At the DFT-LDA level, the neutral tin vacancy in hexagonal SnTa3S6 (P6_3/mcm, hexagonal) (40-site supercell) shows a density of states within about 0.4 eV of the Fermi level of 0.365 states/eV per atom.
According to HSE06@PBE, the (010) face of hydrophilite (CaCl2) (13.0 Å thick) has an ionization energy of 8.82 eV.
According to DFT (PBEsol), the (110) cubic LaOF surface (F-43m, cubic) (10.2 Å thick) (remark: doubtful: it includes the strain energy of another functional's geometry) has a surface energy of 0.78 J/m².
According to DFT (PBEsol), orthorhombic In2PtSr (Cmcm, orthorhombic) has a density of states within about 0.2 eV of the Fermi level of 0.422 states/eV per atom.
Experimentally, GaTe0.5Se0.5 (alloy, monoclinic, C2/m) has a band gap of 1.8 eV (nanostructure, photoluminescence). At the HSE06@PBE level, a sheet of Ga2TeSe (P63mc) (1 layer) shows a calculated smallest direct gap of 1.990 eV.
At the DFT (PBEsol) level, a two-dimensional crystal of ordered WSe1.5Te0.5 (remark: doubtful) shows an ionization energy of 4.81 eV.
According to PBEsol0, gallium on the tin site in tetragonal TiSn2GeSe8 (P-4, tetragonal) (1 out of 4) (remark: doubtful: the moment doesn't fit the electron count, so bands are partly filled on this k-mesh) has a calculated gap between filled and empty levels of 0.000 eV, a net spin moment of the cell of 0.746 μB and a largest spin moment on one atom of 0.130 μB.
At the DFT (PBEsol) level, La substituting for Sr in cubic SrTiO3 (Pm-3m) (1 in 8) shows a lattice constant a of 3.897 Å, a mean distance from the doped site to its 12 nearest neighbours of 2.707 Å and a change in volume per atom of 0.122 %.
According to DFT (r2SCAN), neutral interstitial oxygen in antiperovskite Na3OCl (40-site supercell) has a largest shift of a host atom of 0.411 Å.
According to AM05, the (001) surface of tetragonal WSi2 (I4/mmm) (7.8 Å film) (remark: doubtful: it includes the strain energy of another functional's geometry) has a surface energy of 2.78 J/m².
At the DFT (PBEsol) level, a slab model of the (111) surface of Fe (approximately 8 Å thick) (remark: doubtful) shows a density of states within about 0.2 eV of the Fermi level of 2.291 states/eV per atom.
According to DFT (PBE), silver on the zinc site in cubic Laves phase Zn2Mg (1 out of 16) (remark: doubtful: the k-mesh, or the interpolation on it, may be too coarse) has a density of states within about 0.4 eV of the Fermi level of 0.287 states/eV per atom.
According to DFT (r2SCAN), orthorhombic CoVSi (Pnma, orthorhombic) (remark: doubtful: it includes the strain energy of another functional's geometry) has a formation energy of -0.55 eV per atom.
According to PW91, tetragonal Ti2CN (P4/mmm, tetragonal) has a density of states within about 0.2 eV of the Fermi level of 0.320 states/eV per atom and a mean Fermi velocity of 5.936 10⁵ m/s.
According to DFT (r2SCAN), the (100) orthorhombic Co2Si surface (Pnma, orthorhombic) (4.8 Å thick) (remark: doubtful: it includes the strain energy of another functional's geometry) has a surface energy of 2.08 J/m².
At the PBE+D3 level, the (11-20) rhombohedral ordered CdS0.2Se0.4Te0.4 surface (R3m, rhombohedral) (6.7 Å thick) shows an ionization energy of 5.36 eV.
According to DFT (PBE), monoclinic ordered Sn0.25Ge0.25Si0.5O2 (C2, monoclinic) (remark: doubtful: it includes the strain energy of another functional's geometry) has an energy of mixing from GeSiO4 and SnSiO4 in the C2221 structure of 1.156 meV/atom.
According to PET-MAD-S 1.6+D3(BJ) (machine-learned potential), monoclinic TiCdCl6 (C2, monoclinic) has a bulk modulus of 15 GPa.
Experiment gives SnCs2I6 (Fm-3m) a volume of 43.67 Å³/atom (293 K, diffraction). According to PET-MAD-S 1.6 (machine-learned potential), cubic SnCs2I6 (Fm-3m, cubic) has a volume of 44.9 Å³ per atom.
According to rev-vdW-DF2, monoclinic GeBiSbTe4 (P2/m, monoclinic) has a formation energy of -0.15 eV per atom.
When In2O3 (R-3c) is measured, the optical gap is 3.7 eV (corundum (α)). At the HSE06@PBE level, corundum-type In2O3 (R-3c) shows a calculated band gap of 2.72 eV.
At the r2SCAN+D3(BJ) level, trigonal SnSSe (P3m1, trigonal) shows a lattice constant a of 3.743 Å and a lattice constant c of 30.41 Å.
According to DFT (PBEsol), CuNiSn8 (C222) has a mean distance from Ni to its 8 nearest neighbours of 2.698 Å.
At the DFT (PBE) level, the (001) orthorhombic Co3Ir2 surface (Immm, orthorhombic) (12.9 Å thick) shows a work function of 4.87 eV.
At the DFT (PBEsol) level, the (0001) hexagonal diamond Si surface (12.6 Å thick hydrogen-passivated film) shows an electron affinity of 3.90 eV.
At the DFT (PBEsol) level, tantalum on the titanium site in tetragonal Al9WTi2 (P4/mmm, tetragonal) (1 out of 4) shows a density of states within about 0.4 eV of the Fermi level of 0.603 states/eV per atom.
At the r2SCAN+D3(BJ) level, tantalum on the zirconium site in rhombohedral MoZrS4 (R3m, rhombohedral) (1 out of 4) shows a substitution energy of 1.02 eV.
According to TPSS, the neutral antimony vacancy in rhombohedral SnSb2Te4 (R-3m, rhombohedral) (28 atoms per supercell, pure elements as reference) (remark: doubtful: it includes the strain energy of another functional's geometry) has a formation energy of 1.17 eV.
According to DFT (PBEsol), the (100) tetragonal ordered Sn0.5Ge0.5O2 surface (P-42_1m, tetragonal) (4.6 Å thick) has an ionization energy of 8.42 eV.
At the DFT (r2SCAN) level, monoclinic ordered Hf0.5Zr0.5N (P2/m, monoclinic) (remark: doubtful: it includes the strain energy of another functional's geometry) shows a formation energy of -2.00 eV per atom.
At the DFT (PBEsol) level, a slab model of the (001) surface of PdCo2 (~12 Å slab cut parallel to {110} of the cubic parent structure, with Mn occupying the outermost Co sites) shows a mean distance to the nearest neighbour of 2.505 Å, a height between the outermost atoms of 10.77 Å and a distance from a replaced site to the nearest atom of the rest of the film of 2.569 Å.
At the DFT (r2SCAN) level, Fe6PtNi (P-6m2) shows a magnetic moment of 2.34 μB per atom.